First-principles data

Within PBE, GdPt in #62 is found to have a mean atomic volume of 22.9 Å3/atom. Measurements on it find a volume of 22.25 Å³/atom (diffraction).
tetragonal CsPb2Br5 in #140 was studied in rev-vdW-DF2, where its a-axis lattice constant equals 8.491 Å and its lattice constant c equals 14.956 Å. Measurements on CsPb2Br5 (I4/mcm) find a = 8.493, c = 15.179 Å (layered tetragonal, single crystal, 300 K, single-crystal XRD).
Within B3LYP, haydeeite (Cu3Mg(OH)6Cl2) is found to have a Debye characteristic temperature of 410 K.
Within HSE06, ferroelectric lithium metaniobate is found to have a bulk modulus B_0 of 115 GPa. Measurements on it find a bulk modulus of 117.38 GPa (trigonal, single crystal, 298 K, Hill average of single-crystal constants, adiabatic, ultrasonic pulse).